Simulation summary

Formula; Space group; System; Functional; Remark; Result; expt.
WSeTe; -; sheet; r²SCAN; doubtful; ionization potential 5.50 eV; -
orthorhombic HfTa3Si4; Pmma, no. 51; pressurized to 6 GPa; DFT-LDA; -; "lattice parameter along the a axis 3.526 Å; lattice parameter b 7.476 Å; c 9.165 Å; calculated density 11.46 g/cm^3; average nearest-neighbor distance ⟨d_NN⟩ 2.564 Å; shortest bond length from Hf to its first coordination sphere 2.601 Å"; -
YCu; Pm-3m; -; GGA-PBEsol; -; "density of electronic states g(E) within roughly 0.2 eV on either side of the Fermi level 0.583 states/eV per atom; mean Fermi speed 5.811 10⁵ m/s; shear modulus (VRH average) 38.53 GPa; modulus of elasticity (Hill average) 99.09 GPa; second-order elastic constant C11 125.9 GPa; second-order elastic constant C12 52.70 GPa"; C11 = 113.4 GPa (300 K, experiment quoted from Morris et al. 2004), C12 = 48.4 GPa (300 K, experiment quoted from Morris et al. 2004)
thortveitite-type In2Ge2O7; C2/m; at 3 GPa; HSE06@PBE; -; calculated direct gap E_g,dir 3.595 eV; In2Ge2O7 (C2/m) at ambient pressure: band gap = 4.43 eV
rhombohedral AgAuReCl6; R3, no. 146; -; rev-vdW-DF2; -; net magnetic moment μ 0.33 μB per atom; -
rhombohedral Ge3Hf3N8; R3, no. 146; -; GGA-PBEsol; -; harmonic average of the effective mass of holes over crystal directions 1.292 m0; -
tetragonal RbGeBr2I; P4/mmm, no. 123; -; GGA-PBEsol; -; electron band mass 0.08 m0; -
TiS2; P-3m1; +3% biaxial strain in the (0001) plane; optB88-vdW; -; lowest zone-centre optic mode frequency (negative when imaginary) 88.58 1/cm; -